How well do first-principles methods describe Rb(HF)(H2PO4) (Pna21)?

Volume: calculated: DFT-r2SCAN 12.49 Å³/atom | expt.: 12.49 Å³/atom (diffraction)